Computed values

Calculations on PdCo (space group R-3m) with LDA (remark: not the ground state) yield a theoretical band gap Eg of 0.00 eV. As measured, Pd0.5Co0.5 (alloy) has a band gap of 0 eV (metallic, no gap).
With r²SCAN, we obtain for CaMg2PBi (space group P3m1) a harmonic mean of the directional hole effective masses of 0.246 m_e.
With MACE-MPA-0 (machine-learned potential), we obtain for NbMoRuCo (space group Pmmm) ((001)-plane biaxial strain: +2.4%) an energy relative to the unstrained structure of 11.11 meV atom⁻¹ and a mean in-plane stress σ∥ (positive = tensile) of 4.596 GPa.
With PBEsol, we obtain for TlGaTe2 (space group I4/mcm) a DOS within ~0.4 eV of EF of 0.312 states/eV per atom.
Calculations on Li2SrHfGe2 (space group P-62m) (-3.6% [11-20] uniaxial strain, lateral dimensions fixed) with optB88-vdW yield a theoretical band gap Eg of 0.00 eV.
With SevenNet-l3i5 (machine-learned potential), we obtain for GaAlSb2 (space group R3m) (-0.75% uniaxial strain along [0001]) a lowest zone-center optical phonon frequency (negative if imaginary) of 42.64 cm^-1.
With r²SCAN, we obtain for iron(III) phosphate-II a mass density of 3.876 g/cc, a mean NN distance of 1.596 angstrom, a cell length a of 5.242 angstrom, a cell length b of 7.805 angstrom, a unit-cell edge length c of 6.317 angstrom and a smallest separation between any iron atom and another atom of 1.910 angstrom. In experiments on FePO4 (Cmcm), the density is 3.84 g/cm³ (FePO4-II (high-pressure phase)) and a = 5.231, b = 7.774, c = 6.333 Å (neutron powder diffraction, on the paper's own axes).
With r²SCAN+D3(BJ), we obtain for trisulfur dichloride (space group P21/c) a theoretical band gap Eg of 1.98 eV.
Calculations on CeFeSi (space group P4/nmm) with MACE-MPA-0 (machine-learned potential) yield a ΔEf of -0.61 eV/atom.
Calculations on ZrO2 (space group P42/nmc) (-2.4% biaxial strain in the (001) plane) with PBEsol (remark: without LO-TO splitting) yield an ω_max(Γ) of 687 cm^-1. Experiment gives unstrained ZrO2 (tetragonal, P42/nmc) a highest zone-centre phonon of 648 cm⁻¹ (powder, Raman spectroscopy).
With PBE, we obtain for cubic strontium titanium oxide (space group Pm-3m) (P = 12 GPa) a cell volume per atom of 11.5 Å³/atom. When SrTiO3 (Pm-3m) at ambient pressure is measured, the volume is 11.91 Å³/atom (diffraction).
With PBEsol, we obtain for NaZn2Ge2 (space group I4/mmm) (on the lattice of SrZn2Ge2) a DOS within ~0.2 eV of EF of 0.248 states/eV per atom.
With LDA, we obtain for Cs3TaNb2O9 (space group P4mm) a ΔEf of -2.93 eV/atom.
With PBEsol+D3, we obtain for chalcopyrite silver gallium diselenide (space group I-42d) (remark: doubtful: the gap is so narrow that the bands may be inverted) a harmonic mean of the directional hole effective masses of 0.086 m_e.
With PBE, we obtain for YScB2O6 (space group R-3) ((0001)-plane biaxial strain: +3%) a harmonic mean of the directional hole effective masses of 1.771 m_e, an energy relative to the unstrained structure of 17.09 meV atom⁻¹ and a mean in-plane stress σ∥ (positive = tensile) of 8.300 GPa.
Calculations on Ti3CN2 (space group P-3m1) ((11-20) plane strained biaxially by +1.5%, remaining dimensions unchanged) with PBE (remark: doubtful: the k-mesh, or the interpolation on it, may be too coarse) yield a DOS within ~0.2 eV of EF of 0.406 states/eV per atom.